DFT results

tetragonal B2C2Ca (I4/mcm) / DD-r²SCANH / computed band gap 1.0 eV
tetragonal Ca2Ga9Ru5 (I4/mmm) / r²SCAN / formation energy -0.5 eV per atom
monoclinic Ca2N8Si5 (Cc) / r²SCAN+rVV10 / bulk modulus 177 GPa
orthorhombic scandium niobate (Cmcm) / r²SCAN with the gap of HSE06, with independent particles / highest principal refractive index at 450 nm 2.40
rhombohedral AlCuP2Se6 (R3) / r²SCAN+rVV10 / lattice thermal conductivity along a at 300 K by the Boltzmann equation in r2SCAN 2.74 W/(m K) / lattice thermal conductivity along b at 300 K by the Boltzmann equation in r2SCAN 2.74 W/(m K) / lattice thermal conductivity along c at 300 K by the Boltzmann equation in r2SCAN 0.69 W/(m K) / free path beyond which half of the heat is carried at 300 K by the Boltzmann equation in r2SCAN 41.0 nm / mean lattice thermal conductivity with one isotope of each element at 300 K by the Boltzmann equation in r2SCAN 2.08 W/(m K) / share of the heat-carrying phonons' scattering that is by four-phonon collisions at 300 K by the Boltzmann equation in r2SCAN 14.8 %
orthorhombic Cl2I2Nb (Immm), temperature: 300 / HSE06+D3 / lattice thermal conductivity along c at 300 K by the Boltzmann equation in HSE06 1.00 W/(m K)
monoclinic O4Ti2V (C2/m), temperature: 300 / Boltzmann equation in r²SCAN+U / mean width of the phonons, as a share of their frequency, in r2SCAN+U at 300 K 0.9 % / share of the lattice thermal conductivity that is tunnelling between modes at 300 K by the Boltzmann equation in r2SCAN+U 1.21 %
monoclinic mercury(II) molybdate (C2/c) / r²SCAN+rVV10 / volume 13 Å³ per atom [measured: volume = 13.58 Å³/atom (diffraction)]
Nd3AlGe3 (Imm2) / r²SCAN / density 6.64 g/cm³ / energy above competing phases 31 meV/atom / states at Fermi level 0.43 per eV per atom
tetragonal PbPr2Se4 (I-42d) / r²SCAN+rVV10 / volume 26 Å³ per atom
monoclinic hexavanadium tridecaoxide (C2/m) / r²SCAN / bulk modulus 184 GPa
double perovskite O6OsSr2Y / r²SCAN, with HSE06's ε∞ / highest vibration at Γ, with the longitudinal shift 784 cm⁻¹ / static birefringence 0.113
tetragonal BaP2Pd2 (I4/mmm) / PBEsol / resistivity at 300 K of a square wire 8 nm wide 32.6 μΩ cm
rhombohedral silver antimony telluride / r²SCAN+rVV10 / bulk modulus 57 GPa [measured: AgSbTe2 (rocksalt (B1), disordered Ag/Sb, Fm-3m): bulk modulus = 45 GPa (powder, 300 K, high-pressure X-ray diffraction)]
monoclinic CoGe2Lu2 (C2/m) / r²SCAN / computed band gap 0.0 eV
monoclinic AgBiPd3 (P21/m) / r²SCAN / formation energy -0.2 eV per atom
CaFe2O4-type BaLa2O4 / r²SCAN / density 6.34 g/cm³ / energy above competing phases -13 meV/atom / cohesive energy 6.47 eV/atom
orthorhombic Fe4Zn (Fmmm) / Meep, on r²SCAN / wire-grid extinction ratio at 365 nm 30.4 dB / wire-grid transmittance at 365 nm 65 %
rhombohedral ordered Mg0.8Cd0.2S (R3m) / r²SCAN / computed least direct gap 2.85 eV
monoclinic CaCoLaNbO6 (Pc) / r²SCAN+U (remark: without scattering by spins) / lattice thermal conductivity along a at 300 K by the Boltzmann equation in r2SCAN+U 3.09 W/(m K) / lattice thermal conductivity along b at 300 K by the Boltzmann equation in r2SCAN+U 2.60 W/(m K) / lattice thermal conductivity along c at 300 K by the Boltzmann equation in r2SCAN+U 3.05 W/(m K) / lattice thermal conductivity in its best direction at 300 K by the Boltzmann equation in r2SCAN+U 3.14 W/(m K) / mean lattice thermal conductivity with one isotope of each element at 300 K by the Boltzmann equation in r2SCAN+U 2.93 W/(m K)
tetragonal Al2CaN4Si (I-42m) / r²SCAN, harmonic / lowest optical phonon at Γ (negative if imaginary) by r2SCAN 240 cm⁻¹ / highest phonon at Γ without the LO shift by r2SCAN 834 cm⁻¹ / lowest phonon among the waves that double the cell (negative if imaginary) by r2SCAN 118 cm⁻¹ / most imaginary phonon (negative, or 0 if there is none) by r2SCAN 0 cm⁻¹ / top of the phonon spectrum by r2SCAN 945 cm⁻¹ / mean phonon frequency by r2SCAN 493 cm⁻¹
triclinic As2CuO8Zn2 (P-1) / Boltzmann equation in the hybrid HSE06 / share of the lattice thermal conductivity that is tunnelling between modes in HSE06 at 300 K 5.26 % / mean width of the phonons, as a share of their frequency, in HSE06 at 300 K 2.0 %
MgSiAsP (Cc) / r²SCAN+rVV10 / bulk modulus 73 GPa
PaPt3 (P63/mmc), (10-10) surface / r²SCAN / surface energy 1.6 J/m²